Al3InP4 [P3m1], sheared by +6.75% between the [0001] and [1-100] axes | HSE06 | computed minimum direct band gap 2.436 eV
Ga2In3N8Sc3 [P2/m], biaxially strained by +2.4% in the (010) plane, cell otherwise fixed | PBEsol | half-trace of the in-plane stress tensor (compression negative) 9.960 GPa
Hf2VS3Se3 [P3m1], on the lattice of Hf2SnS3Se3 | r2SCAN+rVV10 (remark: without LO-TO splitting) | maximum zone-center phonon frequency (no LO-TO splitting) 308 cm^-1
NiPdSi4 [R-3m] | OFR2 | formation energy per atom -0.24 eV atom⁻¹
BaInOSr2 [P4/mmm] | HSE06 | computed band gap 0.00 eV
Ta2V3 [Fmmm] | MACE-MPA-0 (machine-learned potential) | formation energy per atom 0.05 eV atom⁻¹
Cu2Pt3 [R-3m], at 8 GPa | LDA | DOS near EF (about ±0.2 eV) 0.817 states/eV per atom
AgBaO2 [Cmcm] | LDA | DOS near EF (about ±0.2 eV) 0.814 states/eV per atom
Ga2Pd3 [I4/mmm] | r²SCAN (remark: without LO-TO splitting) | maximum zone-center phonon frequency (no LO-TO splitting) 202 cm^-1
lanthanum yttrium oxide (LaYO3) [P63/mmc] | HISS+SOC | computed minimum direct band gap 5.808 eV
Al4IrPt [C2/m] | HSE06 | bulk modulus B0 183 GPa
Sr2Pb2Ge2Sb3As [Cm] | PBEsol | G_VRH 24.26 GPa | polycrystalline Young's modulus (Hill) 60.86 GPa | largest normal-mode wavenumber at the simulation cell's Brillouin-zone center 169.3 cm^-1 | alloy formation enthalpy from the Cm parent compounds Sr2Ge4Sb3As and Sr2Pb4Sb3As 24.50 meV per atom | ν (Hill average) 0.255 | aggregate compressional wave velocity VP 3.331 km s⁻¹
AlLu3 [Pm-3m] | PET-OMAD-S (machine-learned potential) | bulk modulus B0 69 GPa
SSeTe2Ti2 [Pm], at the lattice parameters of Hf2SSeTe2 | rVV10 (remark: without LO-TO splitting) | maximum zone-center phonon frequency (no LO-TO splitting) 284 cm^-1
boron nitride (BN) [F-43m], +1.2% [001] uniaxial strain | v2-sregTM | computed minimum direct band gap 9.088 eV; vs measured: BN (hexagonal (layered), P63/mmc): smallest direct gap = 6.42 eV (film, 300 K, photocurrent excitation spectroscopy)
AgEr2Pd [P4/mmm] | PBEsol | formation energy per atom -0.63 eV atom⁻¹